ordered GeS0.5Se0.5 (P21/m), 2D form, layer number N = 1 | r2SCAN+rVV10 | VBM depth below vacuum: 4.8 eV [measured: GeS0.5Se0.5 (alloy, Pnma): ionisation energy 5.6 eV (XPS)]
Sn2SSe (R-3m), (11-20) surface, 8.3 Å film | GGA-PBE | CBM depth below vacuum: 3.7 eV
rutile germania, N_O center, sublattice concentration 1/16 | TPSS | net spin magnetic moment per cell: 1 μB | maximum atom-resolved spin moment: 0.592 μB
ordered Sc0.5Al0.5N (P3m1) | GGA-PBEsol | length of lattice vector a: 3.327 angstrom | lattice parameter c: 5.118 angstrom | theoretical density: 3.383 g cm⁻³ | average nearest-neighbor distance: 1.940 angstrom | mean nearest-neighbour (NN) distance of scandium for a coordination number of 4: 2.049 angstrom
Fe2PtNi (Pmmm) | GGA-PBE | density of states within about 0.2 eV of the Fermi energy: 0.596 states/eV per atom | average vF: 4.353 10⁵ m/s | spin polarisation near the Fermi level: -47.05 % | maximum atom-resolved spin moment: 2.726 μB
CuPt-type In0.5Al0.5P | DFT-LDA | calculated min. direct gap: 1.459 eV [measured: In0.5Al0.5P (zincblende random alloy, F-43m): smallest direct gap 2.6 eV (film, low-temperature optical absorption)]
titanium molybdenum tantalum sulfide (TiMo2TaS8) (Pmm2), Cl_S center (next to 1 Mo and 2 Ti), sublattice concentration 1/32 | r2SCAN+D3(BJ)-ATM (remark: doubtful: it includes the strain energy of another functional's geometry) | substitutional energy: -1.1 eV
ordered Sn0.5Ge0.5O2 (P-421m), (001) face, film thickness 6.1 Å | PBE+D3(BJ) | calculated VBM–CBM gap: 1.4 eV
ordered AlP0.75As0.25 (R3m) | GGA-PBE | V/N: 21 Å3/atom
rubidium gold oxide (RbAuO2) (Cmcm), (100) face, film thickness 7.1 Å | SevenNet-l3i5+D3(BJ) (machine-learned potential) | E_surf: 0.3 J/m^2
SnGeSeTe (Pm), 2D form, layer number N = 1 | DFT-LDA (remark: doubtful) | CBM depth below vacuum: 3.6 eV
BiInO3 (R32) | AM05 | calculated width of the largest electronic gap close to EF: 1.705 eV | calculated energy gap between occupied and unoccupied states: 1.705 eV
PbZnSSe (P3m1), (11-20) face, film thickness 5.9 Å | HSE06 hybrid DFT (remark: doubtful: the cells may differ in a second way, such as a distortion that only some of them made, so their differences needn't come from the stated change) | CBM depth below vacuum: 3.3 eV
BN (boron nitride) (P-6m2), 2D form, thickness of 3 layers | DFT-LDA | conduction-band effective mass: 0.51 m₀
hafnium molybdenum nitride (HfMoN2) (P-6m2), Mn_Mo center, sublattice concentration 1/9 | GGA-PBEsol | length of lattice vector a: 2.987 angstrom | lattice parameter c: 5.474 angstrom | average distance from the impurity site to the 6 nearest atoms: 2.241 angstrom | volumetric strain based on volume per atom: 0.074 %
TaSn2S5Se (Cm) | PBE+D3(BJ) (remark: without LO-TO splitting) | top zone-centre optical mode: 356 cm-1